Computed values

## Cs2RuBrCl5 (space group I4mm)
r2SCAN results
largest local magnetic moment (spin contribution): 1.434 μB

## MnAlF5 (space group Immm)
vdW-DF2 results
largest local magnetic moment (spin contribution): 4.575 μB
lab value: MnAlF5 (phase not stated): ordered moment = 4.05 μB (for Mn, 1.2 K)

## rhombohedral nickel trifluoride (space group R-3c, no. 167)
LDA results
largest local magnetic moment (spin contribution): 0.751 μB

## barium osmium bismuth oxide (Ba2OsBiO6) (space group R-3, no. 148), at 3 GPa
HISS results
remark: not the ground state
largest local magnetic moment (spin contribution): 1.756 μB

## vanadium iron fluoride (VFeF6) (space group R-3, no. 148), +1% biaxial strain in the (0001) plane
HSE06 results
largest local magnetic moment (spin contribution): 4.281 μB
E_strain: 0.276 meV/atom
direction-averaged in-plane stress σ_ip (positive for tension): 0.397 GPa

## GdOSi (space group C2/m, no. 12)
TM results
largest local magnetic moment (spin contribution): 6.721 μB

## AgFeO2 (space group I-42d)
r2SCAN results
largest local magnetic moment (spin contribution): 3.675 μB

## C5CrSi3Ti (space group P3m1, no. 156)
r2SCAN results
largest local magnetic moment (spin contribution): 1.936 μB

## half-Heusler BiErPt, -1% biaxial strain in the (001) plane
r2SCAN results
largest local magnetic moment (spin contribution): 2.844 μB
E_strain: 2.510 meV/atom
direction-averaged in-plane stress σ_ip (positive for tension): -1.621 GPa

## MgVO3 (space group Cmcm)
r2SCAN+D3(BJ)-ATM results
largest local magnetic moment (spin contribution): 0.788 μB

## Br6HOs (space group C2/m, no. 12), at 2 GPa
rVV10 results
largest local magnetic moment (spin contribution): 1.363 μB

## magnesium vanadium iodide (MgVI4) (space group R-3m, no. 166), +2.4% uniaxial strain along [11-20]
optB88-vdW+U results
largest local magnetic moment (spin contribution): 2.736 μB

## Mn-Fe compound MnFe7 (space group Fm-3m, no. 225)
PBEsol results
remark: doubtful
largest local magnetic moment (spin contribution): 2.200 μB

## sodium lithium molybdenum fluoride (NaLi2MoF6) (space group R-3, no. 148), -3% uniaxial strain along [0001]
LC-ωPBE results
largest local magnetic moment (spin contribution): 2.023 μB
E_strain: 2.651 meV/atom
applied uniaxial stress (σ > 0 for tension): -2.201 GPa

## sodium europium bismuth sulfide (Na3EuBi2S6) (space group C2/m, no. 12)
HSE06 results
largest local magnetic moment (spin contribution): 6.127 μB

## magnesium nickel oxide (MgNiO2) (space group Pmmm, no. 47)
r2SCAN results
largest local magnetic moment (spin contribution): 1.578 μB

## vanadium disulfide (VS2) (space group Pa-3, no. 205)
HSE06 results
largest local magnetic moment (spin contribution): 2.555 μB

## francium molybdenum copper iodide (Fr2MoCuI6) (space group Fm-3m, no. 225)
PBEsol+U results
remark: not the ground state
largest local magnetic moment (spin contribution): 2.382 μB

## 1T-Gd2CCl2 (space group P-3m1)
LDA+U results
largest local magnetic moment (spin contribution): 6.886 μB

## cubic spinel CdO4V2
PBEsol results
remark: not the ground state
largest local magnetic moment (spin contribution): 1.605 μB
lab value: CdO4V2 (I41/amd): ordered moment = 1.19 μB (powder, for V)

## erbium lutetium vanadium oxide (ErLuV2O8) (space group I-4, no. 82)
DD-RSH-CAM results
largest local magnetic moment (spin contribution): 2.953 μB

## BrCs2F5KMo (space group I4mm, no. 107), -3% biaxial strain in the (001) plane
PBEsol results
largest local magnetic moment (spin contribution): 1.869 μB
E_strain: 3.692 meV/atom
direction-averaged in-plane stress σ_ip (positive for tension): -0.548 GPa

## MnAlO3 (space group R-3)
HSE06 results
remark: not the ground state
largest local magnetic moment (spin contribution): 3.756 μB

## barium vanadium oxide (Ba2V3O9) (space group P2_1, no. 4), -0.5% biaxial strain in the (001) plane
HSE12 results
largest local magnetic moment (spin contribution): 0.788 μB
E_strain: 0.290 meV/atom
direction-averaged in-plane stress σ_ip (positive for tension): -0.603 GPa

## CsCl-type CoSi (space group Pm-3m), -0.75% biaxial strain in the (001) plane
r2SCAN+SOC results
largest local magnetic moment (spin contribution): 0.921 μB
maximum absolute site-resolved orbital moment m_orb: 0.016 μB

## manganese hexafluorotitanate (MnTiF6) (space group Fm-3m, no. 225), -1% uniaxial strain along [111]
LAK results
largest local magnetic moment (spin contribution): 4.613 μB

## beryllium copper fluoride (BeCuF4) (space group P2_1/c, no. 14)
r2SCAN results
largest local magnetic moment (spin contribution): 0.795 μB

## Mn3S2Te2Zn (space group Pm, no. 6), +2.4% shear strain between [001] and [010]
r2SCAN+rVV10 results
largest local magnetic moment (spin contribution): 4.430 μB

## Ni2GeO4 (space group Fd-3m), at 8 GPa
PBEsol results
largest local magnetic moment (spin contribution): 1.556 μB
lab value: Ni2GeO4 (cubic, Fd-3m) at ambient pressure: ordered moment = 2.2 μB (for Ni, 4.2 K)

## CaCrOTe (space group Pmn2_1, no. 31)
HISS results
remark: doubtful: it relaxed to a cell whose proportions differ from the given one's by over 8%
largest local magnetic moment (spin contribution): 3.098 μB

## manganese palladium oxide (MnPdO4) (space group P-1, no. 2)
TASK results
largest local magnetic moment (spin contribution): 3.114 μB

## cesium lithium manganese telluride (CsLiMnTe2) (space group I-4m2, no. 119), +1.6% biaxial strain in the (001) plane
MS-B86bl results
remark: not the ground state
largest local magnetic moment (spin contribution): 4.414 μB
E_strain: 2.310 meV/atom
direction-averaged in-plane stress σ_ip (positive for tension): 0.632 GPa